formula & space group & functional & result & observed \\
\hline
BaW4O12 & Im-3m & r2SCAN+U & wavelength (dip in reflectance) 580 nm; reflectance (dip in reflectance) 0.0 % & - \\
Cu3Mo2O8(OH)2 & P21/c & r2SCAN shifted to the HSE06 gap & refractive index at long wavelengths 1.95; electronic permittivity 3.82; refractive index at 589 nm 2.00; birefringence at long wavelengths 0.062; birefringence at 589 nm 0.066; Abbe number 28 & refractive index 2.002 (lindgrenite, at 589 nm) \\
monoclinic KLiAgF$_6$ & C2, No. 5 & DFT-r2SCAN & mean electron effective mass 31.00 m_e & - \\
pyrochlore dysprosium titanate & - & DFT-r2SCAN & shear modulus 113 GPa; Young's modulus 287 GPa; Poisson ratio 0.27; density 6.90 g/cm³; hydrostatic bulk modulus 208 GPa; universal anisotropy index 0.02 & density 6870 kg/m³, bulk modulus 197 GPa (single crystal, resonant ultrasound spectroscopy) \\
monoclinic iron tetrafluoride & P2$_1$/c, No. 14 & r2SCAN+U+rVV10 shifted to the HSE06 gap & refractive index at long wavelengths 1.85; electronic permittivity 3.43; refractive index at 589 nm 1.94; birefringence at long wavelengths 0.296; birefringence at 589 nm 0.333; Abbe number 13 & - \\
monoclinic lanthanum tantalum oxynitride & P2$_1$/c, No. 14 & r2SCAN + SOC & valence spin splitting 0.00 meV; valence spin splitting coefficient α 0.00 eV Å; conduction spin splitting 0.00 meV; conduction spin splitting coefficient α 0.00 eV Å & - \\
FeOs2Be3 & P63/mmc & DFT-r2SCAN & mean Bader charge (Fe) -1.38 e; mean Bader charge (Os) -1.51 e; mean Bader charge (Be) 1.56 e & - \\
trigonal NaAgCdS$_2$ & P3m1, No. 156 & DFT-r2SCAN & volume 22 Å³/atom & - \\